vanadium diselenide, two-dimensional crystal, +1% uniaxial strain along the shortest lattice vector, other dimensions fixed by optB88-vdW (remark: not the ground state; doubtful) -> DOS within ~0.2 eV of EF 0.626 states/eV per atom, DOS spin polarization near EF -14.51 %, largest atomic spin magnetic moment 0.446 μB
C1 Si1 Sn2 [R3m] by r2SCAN+rVV10 -> DOS within ~0.2 eV of EF 0.410 states/eV per atom, mean Fermi velocity ⟨vF⟩ 7.297 10⁵ m/s
Mo2GaC MAX phase by DFT-PBE -> DOS within ~0.2 eV of EF 0.557 states/eV per atom
Cd4 O5 Zn1 [I4/m] by DFT-PBE (remark: doubtful) -> DOS within ~0.2 eV of EF 0.036 states/eV per atom
SiIn [Fm-3m] by DFT-r2SCAN -> DOS within ~0.2 eV of EF 0.477 states/eV per atom, mean Fermi velocity ⟨vF⟩ 12.52 10⁵ m/s
Pt2 Rh1 Te6 [C2/m] by DFT-PBE -> DOS within ~0.2 eV of EF 0.249 states/eV per atom
Au1 Bi2 Mg4 Sb3 [Pm], +1.2% strain applied along the [100] axis by DFT-PBE (remark: doubtful) -> DOS within ~0.2 eV of EF 0.094 states/eV per atom
Hf3 Zr1 [Pmm2], 0.5 GPa by r2SCAN+SOC -> DOS within ~0.2 eV of EF 0.693 states/eV per atom, mean Fermi velocity ⟨vF⟩ 3.761 10⁵ m/s
Fe2 Ga1 In1 O6 [P-3m1], spin-unpolarized by DFT (LDA) -> DOS within ~0.2 eV of EF 0.921 states/eV per atom
Ni [Fm-3m] by DFT-PBE -> DOS within ~0.2 eV of EF 1.650 states/eV per atom, mean Fermi velocity ⟨vF⟩ 2.861 10⁵ m/s, DOS spin polarization near EF -78.61 %, Voigt–Reuss–Hill shear modulus 95.32 GPa, E_VRH 245.9 GPa, elastic constant C11 274.9 GPa; vs measured: shear modulus = 76 GPa (fcc), Young's modulus = 207 GPa, C11 = 245 GPa (fcc)
erbium niobate [I-4m2], under biaxial strain of +1% in the (001) plane by DFT-PBEsol (remark: doubtful: the average over energy may be far from the value at the Fermi level itself, and can even change the other way) -> DOS within ~0.2 eV of EF 1.063 states/eV per atom
Ca1 In2 Li1 [F-43m] by PW91 -> DOS within ~0.2 eV of EF 0.572 states/eV per atom, mean Fermi velocity ⟨vF⟩ 5.778 10⁵ m/s
As2 Eu1 Pd1 Ru1 [P4/nmm] by WC (remark: doubtful) -> DOS within ~0.2 eV of EF 0.761 states/eV per atom, DOS spin polarization near EF 53.92 %
Fe4 Ni5 Pt1 [P2/m], -4.5% biaxial (100) strain at constant perpendicular cell length by DFT-PBE -> DOS within ~0.2 eV of EF 0.821 states/eV per atom, DOS spin polarization near EF -35.06 %, largest atomic spin magnetic moment 2.521 μB
Al1 Ga1 N1 P1 [Pmm2], under biaxial strain of -1% in the (001) plane by r2SCAN+D3(BJ) (remark: doubtful) -> DOS within ~0.2 eV of EF 0.024 states/eV per atom
Hf2Zr2NbN5 [R-3m] by DFT-PBEsol -> DOS within ~0.2 eV of EF 0.310 states/eV per atom
S1 Se1 Ta1, two-dimensional crystal by optB88-vdW -> DOS within ~0.2 eV of EF 0.851 states/eV per atom, average in-plane Young's modulus of the sheet 99.75 N/m
Al4 Ba1 [I4/mmm], under biaxial strain of +4.5% in the (001) plane by r2SCAN+D3(BJ) -> DOS within ~0.2 eV of EF 0.298 states/eV per atom, strain energy per atom 27.79 meV per atom, direction-averaged in-plane stress σip (positive for tension) 3.797 GPa
Co2 Ni2 Pt1 [R-3m] by DFT-PBEsol -> DOS within ~0.2 eV of EF 1.227 states/eV per atom, DOS spin polarization near EF -73.68 %, largest atomic spin magnetic moment 1.774 μB
Ge1 Ni2 Si1 [Pmn21], -2.4% strain applied along the [001] axis by DFT-PBEsol -> DOS within ~0.2 eV of EF 0.271 states/eV per atom
Bi1 Ga1 P1 Sb1 [Pmm2], at the lattice parameters of InGaPSb by DFT-PBEsol -> DOS within ~0.2 eV of EF 0.314 states/eV per atom, mean Fermi velocity ⟨vF⟩ 5.735 10⁵ m/s
B2 RuTi [Pm-3m] by SCAN -> DOS within ~0.2 eV of EF 0.225 states/eV per atom, mean Fermi velocity ⟨vF⟩ 6.710 10⁵ m/s
manganese bismuth [P63/mmc] by DFT-PBEsol -> DOS within ~0.2 eV of EF 0.495 states/eV per atom, mean Fermi velocity ⟨vF⟩ 5.279 10⁵ m/s, DOS spin polarization near EF 1.72 %, largest atomic spin magnetic moment 3.450 μB; vs measured: ordered moment = 4.18 μB (for Mn, 10 K, neutron powder diffraction)
WMoRu5Ir [Amm2], +1.2% shear strain between [100] and [001] by DFT-r2SCAN -> DOS within ~0.2 eV of EF 0.803 states/eV per atom, strain energy per atom 1.213 meV per atom, τ_shear 2.261 GPa
fluorite-type PtSn2 [Fm-3m] by rSCAN -> DOS within ~0.2 eV of EF 0.321 states/eV per atom
Nb1 Ta1 [P4/mmm], at the lattice parameters of HfTa by DFT-PBEsol -> DOS within ~0.2 eV of EF 1.489 states/eV per atom, mean Fermi velocity ⟨vF⟩ 4.391 10⁵ m/s
VTaSe4 [P-6m2], -3% biaxial strain in the (0001) plane by DFT (LDA) -> DOS within ~0.2 eV of EF 0.899 states/eV per atom, DOS spin polarization near EF -7.15 %, largest atomic spin magnetic moment 0.396 μB
Co3NiSi4 [R3], on the lattice of Co3PdSi4 by DFT (LDA) -> DOS within ~0.2 eV of EF 0.404 states/eV per atom
Ag4 Ga1 La2 Pb1 [R-3m] by r2SCAN+D3(BJ) -> DOS within ~0.2 eV of EF 0.255 states/eV per atom
Ga2 Se1 Te2, two-dimensional crystal, at the lattice parameters of Sb2SeTe2 by MS2 (remark: doubtful) -> DOS within ~0.2 eV of EF 0.595 states/eV per atom
Cu2 Ta1 Ti1 [Fm-3m] by DFT-PBEsol -> DOS within ~0.2 eV of EF 1.204 states/eV per atom, mean Fermi velocity ⟨vF⟩ 1.942 10⁵ m/s
Ge1 Si1 Sn1 [Imm2] by DFT-r2SCAN -> DOS within ~0.2 eV of EF 0.041 states/eV per atom